GGA-PBE predicts that K2Cd2O3 (P2_1/c) has a computed electronic band gap of 0.7 eV.
r²SCAN+rVV10 gives a sheet of 1T-SnSe2 (P-3m1) (3 layers) a computed electronic band gap of 0.9 eV. In the lab, bulk SnSe2 (P-3m1) shows a band gap of 1.21 eV (300 K, piezoreflectance).
HSE predicts that Sc2Al3InN6 (Cm) has a computed electronic band gap of 2.9 eV.
rev-vdW-DF2 gives a sheet of GeBi2Te4 (R-3m) (2 layers) a computed electronic band gap of 0.6 eV. When bulk GeBi2Te4 (R-3m) is measured, the band gap is 0.23 eV.
GGA-PBE predicts that iron pyrite (FeS2) has a computed electronic band gap of 0.3 eV.
HSE06@PBE gives an isolated sheet of Hf2PS2Cl (Pm) (2 layers) a computed electronic band gap of 0.9 eV.
GGA-PBE predicts that the (111) vacancy-ordered double perovskite rubidium hexabromostannate surface (6.4 Å film) has a computed electronic band gap of 1.7 eV.
GGA-PBE gives rock-salt lead selenide a computed electronic band gap of 0.4 eV. Experimentally, it has a band gap of 0.26 eV (rocksalt, direct).
GGA-PBEsol gives the (001) ordered Ge0.5Si0.5O2 surface (P-42_1m) (11.1 Å film) a computed electronic band gap of 0.9 eV.
r²SCAN gives alpha-quartz silica a computed electronic band gap of 6.4 eV. Experiment gives it a band gap of 9.0 eV (quartz, approximate).
HSE06@PBE predicts that ZB indium phosphide has a computed electronic band gap of 1.1 eV. As measured, it has a band gap of 1.34 eV (298 K).
HSE06@PBE gives CsNaCl2 (R-3m) a computed electronic band gap of 5.8 eV.
optB86b-vdW predicts that SiGe2N4 (P21/m) has a computed electronic band gap of 2.8 eV.
SCAN gives the (111) surface of diamond cubic Si (Fd-3m) (6.3 Å film, hydrogen-capped) a computed electronic band gap of 1.7 eV. Experimentally, bulk Si (diamond cubic, Fd-3m) has a band gap of 1.1 eV.
HSE06@PBE predicts that NaAgRe2O8 (I-4) has a computed electronic band gap of 4.1 eV.
HSE06@PBE gives the (110) anatase-type zirconia surface (I4_1/amd) (4.2 Å film) a computed electronic band gap of 4.7 eV. As measured, ZrO2 (phase not stated) has a band gap of 5.8 eV (gate oxide).
PBE0@PBE gives the (010) ordered In0.25Ga0.75P surface (Cm) (3.9 Å film) a computed electronic band gap of 3.2 eV.
r²SCAN predicts that a sheet of HfS3 (P21/m) (1 layer) has a computed electronic band gap of 1.5 eV. When bulk HfS3 (monoclinic P2_1/m, P21/m) is measured, the band gap is 2.45 eV (single crystal, UV-VIS absorption).
LDA gives the (100) TiPtSi2 surface (Pmn2_1) (6.1 Å film) a computed electronic band gap of 0.0 eV.
rev-vdW-DF2 predicts that an isolated sheet of SnSi2C3 (Imm2) (2 layers) has a computed electronic band gap of 0.0 eV.
LDA gives the (11-20) HfTaC2 surface (R-3m) (6.3 Å film) a computed electronic band gap of 0.0 eV.
revPBE gives the (010) orthorhombic dimolybdenum carbide surface (12.1 Å film) a computed electronic band gap of 0.0 eV. Experimentally, bulk Mo2C (alpha-Mo2C, orthorhombic, Pbcn) has a band gap of 0 eV (a metal, no gap).
HSE06@PBE predicts that the (11-20) CuPt-ordered In0.5Ga0.5P surface (R3m) (6.0 Å film) has a computed electronic band gap of 1.1 eV. In the lab, bulk In0.5Ga0.5P (CuPt-ordered, R3m) shows a band gap of 1.8 eV (298 K, spontaneously ordered sample, approximate value).
HSE06@PBE gives the (0001) α-gallium oxide surface (R-3c) (9.1 Å film) a computed electronic band gap of 4.3 eV. When bulk Ga2O3 (α, corundum, R-3c) is measured, the band gap is 5.1 eV.